First-principles data

Formula & Symmetry & Case & observed & Functional & Remark & Result \\
\hline
orthorhombic MgSc$_2$O$_4$ & Cmce, #64 & - & - & hybrid DFT (HSE06) & - & N$_v$*K* for holes (HSE06) 2.9; minimum effective mass of holes over all directions at the HSE06 level 0.84 mₑ; maximum effective mass of holes over all directions with the HSE06 hybrid functional 35.07 mₑ; minimum same-k energy spacing between the topmost valence band and the next near the valence band maximum in HSE06 0.31 eV; assured hole complexity factor calculated with the HSE06 hybrid functional 1.9; assured DOS mass m$_d$* for holes from HSE06 2.77 mₑ \\
orthorhombic ordered CdSe$_{0.2}$S$_{0.8}$ & Cmc2$_1$, #36 & wavelength: 850, thickness: 600, diameter: 5, bias: 1.2, gap: HSE06, bands: hse06 & - & a photodiode's simulation (drift-diffusion, with HSE06's gap and carriers and r2SCAN+rVV10's spectrum) & - & photodiode quantum efficiency (QE) at 850 nm 0.00 %; η × f$_{3dB}$ 0.00 GHz \\
LaMg8Al4 & I4/mmm & - & - & G₀W₀@r2SCAN & - & excited-electron lifetime at 2 eV from one-shot GW 9.1 fs; G₀W₀ IMFP for 2 eV electrons 1.5 nm; G₀W₀ IMFP for 5 eV electrons 0.7 nm; G0W0 hole lifetime at 2 eV 6.3 fs; hot-hole inelastic mean free path λ$_h$ at 2 eV from one-shot GW 4.3 nm \\
orthorhombic BiSc$_3$Te$_2$ & Immm, #71 & - & - & DFT (r2SCAN) & - & formation energy -1.1 eV/atom \\
h-GaTe & - & - & - & AMSET without the carriers' screening of phonons (r2SCAN's bands fitted to HSE06's, with spin-orbit coupling) & - & S (AMSET, p = 10¹⁹ cm⁻³, T = 600 K) 243 μV K⁻¹; inverse hole lifetime due to polar phonons in the impurity-free crystal at 600 K 47.3 per ps; Fröhlich scattering fraction for holes in the impurity-free crystal at 600 K 82 % \\
orthorhombic SrRhBi$_2$ & Cmcm, #63 & - & - & DFT (r2SCAN) & - & ρ 8.78 g/cm3; E$_{hull}$ (compound itself excluded from the hull) 40 meV atom⁻¹; cohesive energy E$_c$ 3.50 eV/atom; DOS at the Fermi level 0.39 per eV per atom \\
orthorhombic V$_4$CrOs & Cmmm, #65 & - & - & DFT (r2SCAN) & - & formation energy -0.3 eV/atom \\
orthorhombic N$_2$S$_3$O & P2$_1$2$_1$2$_1$, #19 & - & - & r2SCAN+rVV10 & - & K$_0$ 10 GPa \\
tetragonal ordered Mg$_{0.25}$Zn$_{0.75}$Te & I-42m, #121 & - & - & a model fitted to full electron-phonon transport (PBEsol, on bands fitted to HSE06's, with spin-orbit coupling) & - & peak directionally averaged thermoelectric power factor for electrons, predicted by a model fit to full matrix elements 7.1 μW/(cm K²) \\
Hf2NbMn3 & Amm2 & - & - & DFT (r2SCAN) & the magnetic order is undecided & magnetic moment per atom 0.0 μB/atom \\
tetragonal Ti$_6$Ga$_2$C & P4/mmm, #123 & - & - & r2SCAN, for the best-conducting or the mean polarisation & above a zero of ε1 at 0.49 eV that is too damped to count & lowest plasmon excitation energy (polarization-averaged or polarized along the best-conducting direction) 16.58 eV \\
beta-NaFeO2-type ZnGeN$_2$ & - & - & volume = 11.40 Å³/atom (diffraction) & DFT (r2SCAN) & - & V/N 11 A^3/atom \\
tetragonal Ta$_2$Te & P4/nmm, #129 & - & - & linear response in r2SCAN & - & λ 1.28 \\
Zn3V2O8 & C2/m & - & - & hybrid DFT (HSE06) & - & maximum directional lattice thermal conductivity κ$_{lat}$ at T = 300 K (BTE with HSE06 force constants) 3.82 W/(m·K) \\
rhombohedral CsScTe$_2$ & R-3m, #166 & - & - & hybrid DFT (HSE06) & - & calculated smallest direct gap 2.22 eV; calculated band gap in the presence of spin-orbit coupling 1.29 eV; ρ 4.99 g/cm3; E$_{hull}$ (compound itself excluded from the hull) -13 meV atom⁻¹ \\
tetragonal Sr$_2$Nb$_5$O$_9$ & P4/mmm, #123 & (001) facet & - & DFT-PBEsol & - & E$_{surf}$ 1.1 J/m^2 \\